{"formula": "Ba2ZnTeO6", "sg": "Fm-3m", "xc": "DFT-HSE06", "theoretical least direct gap [eV]": 2.62}
{"formula": "BaSrSiSe₄", "sg": "No. 11", "xc": "DFT-HSE06", "theoretical least direct gap [eV]": 3.08}
{"formula": "ScBO₃ (scandium borate)", "sg": "No. 63", "xc": "DFT-HSE06", "theoretical least direct gap [eV]": 6.10}
{"formula": "Li₂CdGeS₄", "sg": "No. 82", "observed": "Li2CdGeS4 (Pmn21): band gap 3.1 eV (powder, diffuse reflectance)", "xc": "DFT-HSE06", "theoretical least direct gap [eV]": 3.78, "theoretical band gap with spin-orbit coupling [eV]": 3.75}
{"formula": "CuCdGaS₃", "sg": "No. 8", "xc": "HSE06+D3", "theoretical least direct gap [eV]": 1.55, "theoretical band gap with spin-orbit coupling [eV]": 1.55, "density [g/cm³]": 4.70, "energy above competing phases [meV/atom]": 28}
{"formula": "rhombohedral perovskite barium cerate", "observed": "BaCeO3 (perovskite, Pnma): band gap 3.2 eV", "xc": "DFT-HSE06", "theoretical least direct gap [eV]": 4.13}
{"formula": "Y₃GaO₆", "sg": "No. 36", "observed": "band gap 5.49 eV (powder, UV-visible absorption)", "xc": "DFT-HSE06", "theoretical least direct gap [eV]": 5.57}
{"formula": "LiSi₃P₃", "sg": "No. 55", "xc": "DFT-HSE06", "theoretical least direct gap [eV]": 2.01}
{"formula": "CaMnSe₂", "sg": "No. 156", "xc": "DFT-HSE06", "theoretical least direct gap [eV]": 2.84, "theoretical band gap with spin-orbit coupling [eV]": 2.77}
{"formula": "spinel zinc indate", "xc": "r2SCANh", "theoretical least direct gap [eV]": 2.82, "density [g/cm³]": 6.77, "energy above competing phases [meV/atom]": 32}
{"formula": "tetragonal silver thiogallate", "observed": "band gap 2.56 eV, band gap 2.76 eV (298 K), density 4.702 g/cm³ (298 K)", "xc": "HSE06+D3", "theoretical least direct gap [eV]": 2.36, "theoretical band gap with spin-orbit coupling [eV]": 2.35, "density [g/cm³]": 4.81, "energy above competing phases [meV/atom]": -72}
{"formula": "LiAsTeO6", "sg": "P-31c", "xc": "DFT-HSE06", "theoretical least direct gap [eV]": 4.91, "theoretical band gap with spin-orbit coupling [eV]": 4.70}
{"formula": "Cd₂ZnTe₂Se", "sg": "No. 36", "xc": "DFT-HSE06", "theoretical least direct gap [eV]": 1.69}
{"formula": "KTlSiSe₃", "sg": "No. 12", "xc": "DFT-HSE06", "theoretical least direct gap [eV]": 2.90, "theoretical band gap with spin-orbit coupling [eV]": 2.45}
{"formula": "Te", "sg": "I422", "observed": "Te (hexagonal, P3121): band gap 0.34 eV, band gap 0.33 eV", "xc": "DFT-HSE06", "theoretical least direct gap [eV]": 1.61, "theoretical band gap with spin-orbit coupling [eV]": 1.36}
{"formula": "Bi₃InSe₆", "sg": "No. 6", "xc": "DFT-HSE06", "theoretical least direct gap [eV]": 1.31}
{"formula": "beta-VTeO₄", "xc": "DFT-HSE06", "theoretical least direct gap [eV]": 3.54}
{"formula": "In₂SnS", "sg": "No. 122", "xc": "DFT-HSE06", "theoretical least direct gap [eV]": 0.21, "density [g/cm³]": 5.08, "energy above competing phases [meV/atom]": 83}
{"formula": "MgZn₄S₅", "sg": "No. 156", "xc": "DFT-HSE06", "theoretical least direct gap [eV]": 3.51}
{"formula": "ScSbS₃", "sg": "No. 11", "xc": "DFT-HSE06", "theoretical least direct gap [eV]": 1.71}
{"formula": "LaSbS3", "sg": "Pna21", "xc": "DFT-HSE06", "theoretical least direct gap [eV]": 0.71}
{"formula": "LiLa2FeO6", "sg": "R-3", "xc": "DFT-HSE06", "theoretical least direct gap [eV]": 2.88, "density [g/cm³]": 6.48, "energy above competing phases [meV/atom]": 26}
{"formula": "Ag₂CuPO₄", "sg": "No. 1", "xc": "DFT-HSE06", "theoretical least direct gap [eV]": 2.22, "theoretical band gap with spin-orbit coupling [eV]": 1.60}
{"formula": "Mg₄HgSe₅", "sg": "No. 160", "xc": "DFT-HSE06", "theoretical least direct gap [eV]": 1.68, "density [g/cm³]": 4.26, "energy above competing phases [meV/atom]": 10}